With DFT-PBEsol, we obtain for SrFeRuO6 (space group P-31m) (remark: doubtful: the run may have ended in a false, metastable or unconverged electronic or spin state) a density of states N(E) averaged over approximately E$_F$ ± 0.4 eV of 0.441 states/eV per atom and a spin polarization P close to the Fermi level of -20.32 %.
With DFT-PBEsol, we obtain for Au$_{12}$Zn$_3$Cu (space group Im$\bar{3}$m, cubic) (under biaxial strain of -1.2% in the (001) plane) (remark: doubtful: the k-mesh, or the interpolation on it, may be too coarse) a density of states N(E) averaged over approximately E$_F$ ± 0.4 eV of 0.322 states/eV per atom.
Calculations on TiVO4 (space group I41md) with DFT-r2SCAN yield a density of states N(E) averaged over approximately E$_F$ ± 0.4 eV of 0.285 states/eV per atom, a spin polarization P close to the Fermi level of 99.85 % and a maximum site-projected spin moment of 1.055 μB.
Calculations on Hf$_4$Se$_7$Te (space group P3m1, trigonal) with DFT (LDA) yield a density of states N(E) averaged over approximately E$_F$ ± 0.4 eV of 0.186 states/eV per atom.
Calculations on CuCo$_2$Al$_3$ (space group I4/mmm, tetragonal) (applied [100]–[001] shear of +4.5%) with DFT-r2SCAN yield a density of states N(E) averaged over approximately E$_F$ ± 0.4 eV of 0.472 states/eV per atom, an energy difference ΔE with respect to the unstrained lattice of 10.75 meV atom⁻¹ and a shear stress σ$_s$ of 6.455 GPa.
With r2SCAN+rVV10, we obtain for C₁₂H₁₂Br₂Cl₂AuN₂ (space group P1̄) a density of states N(E) averaged over approximately E$_F$ ± 0.4 eV of 0.091 states/eV per atom.
With DFT (LDA), we obtain for Cu2HgGeTe4 (space group Aem2) a density of states N(E) averaged over approximately E$_F$ ± 0.4 eV of 0.357 states/eV per atom.
Calculations on Hf$_2$Zr$_2$CrN$_5$ (space group Immm, orthorhombic) (FM state) with DFT (LDA) yield a density of states N(E) averaged over approximately E$_F$ ± 0.4 eV of 0.358 states/eV per atom, a spin polarization P close to the Fermi level of 1.75 % and a maximum site-projected spin moment of 2.175 μB.
With vdW-DF-C09, we obtain for Sr$_4$Ir$_4$Ga$_2$SiGe (space group I4mm, tetragonal) a density of states N(E) averaged over approximately E$_F$ ± 0.4 eV of 0.473 states/eV per atom.
With r2SCAN+D3(BJ), we obtain for Ba$_4$ZrTaRu$_2$O$_{12}$ (space group R$\bar{3}$m, rhombohedral) (under biaxial strain of +1% in the (0001) plane) a density of states N(E) averaged over approximately E$_F$ ± 0.4 eV of 0.223 states/eV per atom, a spin polarization P close to the Fermi level of -99.26 % and a maximum site-projected spin moment of 0.954 μB.
Calculations on CdHgSe$_2$ (space group P4/mmm, tetragonal) (at 1.5 GPa) with DFT (LDA) yield a density of states N(E) averaged over approximately E$_F$ ± 0.4 eV of 0.406 states/eV per atom.
With r2SCAN+SOC, we obtain for Hf2Te (space group C2/m) a density of states N(E) averaged over approximately E$_F$ ± 0.4 eV of 0.673 states/eV per atom.
With SG4, we obtain for SnPt3Te8 (space group P-3m1) (+2% biaxial strain in the (0001) plane) a density of states N(E) averaged over approximately E$_F$ ± 0.4 eV of 0.399 states/eV per atom.
With PBEsol+SOC, we obtain for UNi$_2$B$_2$C (space group I4/mmm, tetragonal) a density of states N(E) averaged over approximately E$_F$ ± 0.4 eV of 0.980 states/eV per atom, a maximum site-projected spin moment of 0.807 μB and a highest atom-resolved orbital moment m$_L$ in absolute value of 1.031 μB.
Calculations on TiTa$_2$WS$_8$ (space group P2/m, monoclinic) with r2SCAN+D3(BJ) yield a density of states N(E) averaged over approximately E$_F$ ± 0.4 eV of 0.453 states/eV per atom, an arithmetic mean of the Voigt and Reuss shear moduli of 34.62 GPa, an E$_{Hill}$ of 83.86 GPa and a polycrystalline Poisson's ratio ν (Hill average) of 0.211.
With BEEF-vdW, we obtain for YLu$_5$Ru$_4$Ni$_2$ (space group I4/mmm, tetragonal) a density of states N(E) averaged over approximately E$_F$ ± 0.4 eV of 0.583 states/eV per atom.
Calculations on MgPd$_2$Zn (space group P4/mmm, tetragonal) (ordering with P4/mmm symmetry, 33% of pairs unlike) with DFT (LDA) (remark: doubtful: the k-mesh, or the interpolation on it, may be too coarse) yield a density of states N(E) averaged over approximately E$_F$ ± 0.4 eV of 0.350 states/eV per atom.
With DFT-PBEsol, we obtain for HfZr$_2$Zn$_3$ (space group I4/mmm, tetragonal) (remark: doubtful: the average over energy may be far from the value at the Fermi level itself, and can even change the other way) a density of states N(E) averaged over approximately E$_F$ ± 0.4 eV of 0.474 states/eV per atom.
Calculations on NaV$_2$S$_2$O (space group P4/mmm, tetragonal) with DFT-HSE06 yield a density of states N(E) averaged over approximately E$_F$ ± 0.4 eV of 0.139 states/eV per atom and a maximum site-projected spin moment of 1.807 μB.
As measured, LaMn7O12 (monoclinic quadruple perovskite I2/m, C2/m) at ambient pressure has an ordered moment of 3.86 μB (for Mn, 1.5 K, neutron powder diffraction). With DFT-PBEsol, we obtain for cubic quadruple perovskite LaMn$_7$O$_{12}$ (at 6 GPa) a density of states N(E) averaged over approximately E$_F$ ± 0.4 eV of 0.528 states/eV per atom, a spin polarization P close to the Fermi level of -30.77 % and a maximum site-projected spin moment of 3.690 μB.
With DFT-r2SCAN, we obtain for Sn3Bi2Se3Te3 (space group C2/m) (+3% biaxial strain in the (010) plane, other dimensions held) a density of states N(E) averaged over approximately E$_F$ ± 0.4 eV of 0.293 states/eV per atom, an energy difference ΔE with respect to the unstrained lattice of 17.98 meV atom⁻¹ and a mean in-plane normal stress in the tension-positive convention of 2.854 GPa.
Calculations on Fe$_{13}$Sn$_3$ (space group Pm$\bar{3}$m, cubic) with DFT (LDA) yield a density of states N(E) averaged over approximately E$_F$ ± 0.4 eV of 1.014 states/eV per atom, a spin polarization P close to the Fermi level of -16.41 % and a maximum site-projected spin moment of 2.539 μB.
With optB86b-vdW, we obtain for C$_4$N$_5$Te$_3$ (space group P$\bar{1}$, triclinic) a density of states N(E) averaged over approximately E$_F$ ± 0.4 eV of 0.198 states/eV per atom.
With DFT-PBEsol, we obtain for BaSrHgGe (space group P4/nmm, tetragonal) a density of states N(E) averaged over approximately E$_F$ ± 0.4 eV of 0.570 states/eV per atom and a ΔE vs. F$\bar{4}$3m order of 66.35 meV atom⁻¹.